trigonal AlBN2 (space group No. 156), at 8 GPa
functional: DFT (LDA)
static k value: 9.6

MgZnO2 (space group R3m), at 0.5 GPa
functional: DFT-PBEsol
static k value: 7.5

alpha-cristobalite SiO2, +2.4% uniaxial strain along [100]
functional: DFT-PBEsol
static k value: 4.0
measured: unstrained SiO2 (cristobalite, P41212): static permittivity = 3.81 (ceramic, microwave frequency)

forsterite (Mg2SiO4) (space group Pnma)
functional: DFT-PBEsol
static k value: 7.1
measured: static permittivity = 6.22 (forsterite, 298 K, at 1 MHz)

hexagonal Sc2GaAlO6 (space group No. 187)
functional: DFT-PBEsol
static k value: 21.7

trigonal Ga2AlAs3 (space group No. 156), on the lattice of Ga2AlP3
functional: DFT-PBEsol
static k value: 12.4

trigonal Al2PAs (space group No. 156), +1.5% uniaxial strain along [11-20], other dimensions held
functional: DFT (LDA)
static k value: 11.1

rhombohedral ZrSiC2 (space group No. 160)
functional: DFT-PBEsol
remark: doubtful
static k value: 20.8

tetragonal Al2AsSb (space group No. 115)
functional: DFT-PBE
remark: doubtful
static k value: 13.3

rhombohedral InAlPAs (space group No. 160)
functional: DFT-PBEsol
remark: doubtful
static k value: 12.9

rock salt MgTe
functional: DFT-PBE
static k value: 26.0
measured: MgTe (β, wurtzite, P63mc): static permittivity = 6.1

tetragonal Ga2AlPAs2 (space group No. 119), +1% biaxial strain in the (001) plane
functional: DFT-PBE
remark: doubtful
static k value: 14.1

rutile GeO2, -1% biaxial strain in the (100) plane
functional: DFT-PBE
static k value: 15.1
measured: unstrained GeO2 (P42/mnm): static permittivity = 14.5 (single crystal, in the basal plane, infrared reflectance)

cubic BN (space group No. 216)
functional: DFT (LDA)
static k value: 6.7
measured: static permittivity = 7.1 (zincblende)

BaPbTi2O6 (space group I4mm), +2% biaxial strain in the (110) plane, other dimensions held
functional: DFT-PBE
static k value: 47.2

B1 SrSe, +3% biaxial strain in the (001) plane, other dimensions held
functional: DFT-PBEsol
static k value: 13.1
measured: unstrained SrSe (Fm-3m): static permittivity = 8.5